DFT results

MoRuAl (space group I4mm), (110) surface, 4.2 Å film by DFT-PBEsol => surface energy 2.73 J/m²
wurtz-stannite Ag₂CdSiS₄, Ge_Si, site fraction 1/4 by PBEsol+D3 (remark: doubtful: it includes the strain energy of another functional's geometry) => substitution energy 1.12 eV
BeCdSSe (space group P3m1), (112̄0)-oriented surface, thickness t = 13.3 Å by mTASK => ionization potential 5.34 eV
CuPS (space group Pnma), C_P, site fraction 1/8 by DFT-r2SCAN => density of states within about 0.4 eV of the Fermi level 0.210 states/eV per atom
LaBi3 (space group I4/mmm), (100) surface, 11.8 Å film by r²SCAN+SOC => work function 3.62 eV
ordered Cd₀.₂Zn₀.₈S₀.₆Te₀.₄ (space group Imm2), (010)-oriented surface, thickness t = 8.1 Å by PET-OMAD-S+D3(BJ) (machine-learned potential) => surface energy 0.60 J/m²
SnPtO₄, Ge_Sn in a sheet, 25% Ge doping by DFT-r2SCAN => ionization potential 7.76 eV
WMo3S4Se2Te2 (space group P3m1), neutral Mo vacancy (next to 6 Te), 36-atom cell, from the pure elements by PET-MAD-S 1.6+D3(BJ) (machine-learned potential) => formation energy 2.30 eV
CsLi3Ta2Nb2S12 (space group C2/m) by MACE-MPA-0 (machine-learned potential) => elastic Debye temperature 318.8 K
chalcopyrite CdSnAs₂ (space group I4̄2d), Al_Cd, site fraction 1/8 by DFT-r2SCAN (remark: doubtful: the k-mesh, or the interpolation on it, may be too coarse) => lattice constant a 6.167 Å, lattice constant c 11.88 Å, change in volume per atom -0.815 %
HfSnO₄ (space group Pmmm), neutral V_Hf (site 2 of 2), supercell of 24 atoms by DFT-PBEsol => mean outward shift of the defect site's first shell of neighbours 0.152 Å, largest shift of a host atom 0.526 Å
LaYAgZn (space group F4̄3m) by DFT-HSE06 => density of states within about 0.4 eV of the Fermi level 0.745 states/eV per atom
BaPtPd2 (space group C2/m), neutral Pd vacancy, 36-atom cell, from the pure elements by DFT-r2SCAN => formation energy 1.44 eV
Ca₄PBr₅ (space group C2/m), Sb_P, site fraction 1/4 by SevenNet-0 (machine-learned potential) => substitution energy 1.00 eV
Ta₁₁Nb (space group Cmmm), (010)-oriented surface, thickness t = 20.9 Å by DFT-HSE06 => calculated band gap 0.00 eV
NbWSi₂C₄ (space group P3m1), neutral V_W, supercell of 32 atoms by AM05 => density of states within about 0.4 eV of the Fermi level 0.300 states/eV per atom
Y₅SbBi₄ (space group Immm) by SevenNet-l3i5 (machine-learned potential) => volume 31.5 Å³ per atom
LiBeSb (space group P4/nmm) by DFT-r2SCAN => volume 18.1 Å³ per atom [experiment: LiBeSb (P63mc): volume 16.78 Å³/atom (diffraction)]
ordered SrSe₀.₈Te₀.₂ (space group I4/m), (100)-oriented surface, thickness t = 19.9 Å by GAM => ionization potential 4.33 eV
Rb₂PoBr₆ (space group I4/m), neutral V_Po, supercell of 36 atoms by r²SCAN+D3(BJ)-ATM => net spin moment of the cell 4 μB, largest spin moment on one atom 0.662 μB
VCoPtPd (space group I4̄m2), (100)-oriented surface, thickness t = 7.5 Å by DFT-PBEsol (remark: doubtful) => surface energy 2.63 J/m²
FeCo₅Ga₆ (space group C2/m), Cd_Ga (next to 6 Co and 2 Fe), site fraction 1/12 by DFT-PBEsol => density of states within about 0.4 eV of the Fermi level 0.585 states/eV per atom
ordered PdSe₀.₅S₁.₅ (space group P2₁), neutral V_S (site 1 of 3), supercell of 24 atoms by DFT-r2SCAN => calculated widest gap near the Fermi level 0.231 eV, calculated gap between filled and empty levels 0.231 eV
CrRh (space group P4/mmm) by MACE-MPA-0 (machine-learned potential) => bulk modulus 185 GPa
ordered In₀.₂Al₀.₈As₀.₂Sb₀.₆P₀.₂ (space group Cm) by PET-OMat-S (machine-learned potential) => bulk modulus 53 GPa
Co6BSi2 (space group P-62m), neutral B interstitial, 27-atom cell, from the pure elements by OFR2 (remark: doubtful: it includes the strain energy of another functional's geometry) => formation energy 1.27 eV
BaAg2HfSe4 (space group I222) by DFT-PBEsol => volume 26.9 Å³ per atom
Hf₅N₄ (space group R3̄m), C_N (site 2 of 2), site fraction 1/16 by DFT-PBEsol => substitution energy 1.39 eV
Ba3CaRh2O9 (space group P-3m1), Al substituting for Rh, 1 in 4 by DFT-PBEsol => spin polarisation near the Fermi level -18.82 %
BaVO2H (space group P4/mmm), neutral Ba vacancy, 30-atom cell, from the pure elements by DFT-r2SCAN => formation energy 4.91 eV
PrTiGe (space group P4/nmm), (100)-oriented surface, thickness t = 8.0 Å by DFT-PBEsol => net magnetic moment 0.73 μB per atom
Mg₂Zn₄S₅Se (space group Cm), neutral V_S (site 1 of 5), supercell of 36 atoms by DFT-HSE06 => calculated widest gap near the Fermi level 2.888 eV, calculated gap between filled and empty levels 2.888 eV